Simulation summary

* Na3YMn2O6 [P-1]: r²SCAN+U+rVV10 D_calc 4.30 g/cm3, signed distance to the hull of all other phases (positive above) 44 meV atom⁻¹
* Fe2TcO3Cl4 [Immm]: r²SCAN+U+rVV10 (remark: the magnetic order is undecided) maximum on-site magnetic moment 3.87 Bohr magnetons, magnetisation μ_0M 0.04 T, abs(P(E_F)) 56 %, magnetic energy difference ΔE = E_other − E_FM (lowest-energy other order) -97 meV per magnetic atom
* silver gallate (AgGaO2) [Pna2_1]: r²SCAN+rVV10 volume 13.4 A^3/atom; vs experimental value: volume = 13.59 Å³/atom (293 K, diffraction)
* NaCaTiF6 [P-31c]: r2SCAN (remark: the magnetic order is undecided) total magnetic moment per atom 0.11 Bohr magnetons per atom